First-principles data

formula; symmetry; case; functional; remark; result; measured
wurtzite InAs; #186; Zn on the In site, 1-in-24 replacement; HSE; -; "calculated widest gap near the Fermi level 0.491 eV; calculated gap between filled and empty levels 0.000 eV"; InAs (wurtzite, P63mc): band gap = 0.48 eV (nanostructure, 10 K, polarized photocurrent spectroscopy)
In₂Al₄AsSb₅; #1; -; PBEsol+D3; -; "calculated widest gap near the Fermi level 0.301 eV; calculated gap between filled and empty levels 0.301 eV"; -
TaNbO₅; #5; N on the O site (site 2 of 6), 10% N substitution; evGW@r²SCAN; -; "calculated widest gap near the Fermi level 1.676 eV; calculated gap between filled and empty levels 1.557 eV"; -
CdSiP₂ chalcopyrite; -; B on the Si site, 6.25% B substitution; r²SCAN; -; "calculated widest gap near the Fermi level 1.541 eV; calculated gap between filled and empty levels 0.000 eV"; undoped CdSiP2 (chalcopyrite, I-42d): band gap = 2.2 eV (0 K)
VGaO₃; #194; In on the Ga site, 1-in-8 replacement; HSE; doubtful; calculated widest gap near the Fermi level 2.044 eV; -
Cs₂KRhCl₆; #225; Tl on the K site, 1-in-4 replacement; HSE; -; "calculated widest gap near the Fermi level 3.339 eV; calculated gap between filled and empty levels 3.339 eV"; -
Rb₂NiF₅; #123; neutral F self-interstitial, supercell size: 32 atoms; MS1; doubtful: the moment doesn't fit the electron count, so bands are partly filled on this k-mesh; "calculated widest gap near the Fermi level 0.614 eV; calculated gap between filled and empty levels 0.000 eV"; -
CsC₂N₅; #15; Ge on the C site (2-fold site), 1-in-8 replacement; MS-B86bl; -; "calculated widest gap near the Fermi level 3.817 eV; calculated gap between filled and empty levels 3.817 eV"; -
ScGa₂AlN₄; #65; neutral Al monovacancy, supercell size: 32 atoms; SCAN+rVV10; -; "calculated widest gap near the Fermi level 0.612 eV; calculated gap between filled and empty levels 0.000 eV"; -
Cs₂MnBr₆; #225; Nb on the Mn site, 1-in-4 replacement; HSE; -; "calculated widest gap near the Fermi level 0.600 eV; calculated gap between filled and empty levels 0.000 eV; net spin moment of the cell 10 μB; largest spin moment on one atom 3.847 μB"; -
V₂SiO₅; #141; Ge on the Si site, 1-in-4 replacement; HSE; -; "calculated widest gap near the Fermi level 2.356 eV; calculated gap between filled and empty levels 2.356 eV; net spin moment of the cell 16 μB; largest spin moment on one atom 1.665 μB"; -
Cu2CdSnS2Se2; Fmm2; -; HSE; doubtful; calculated widest gap near the Fermi level 0.940 eV; -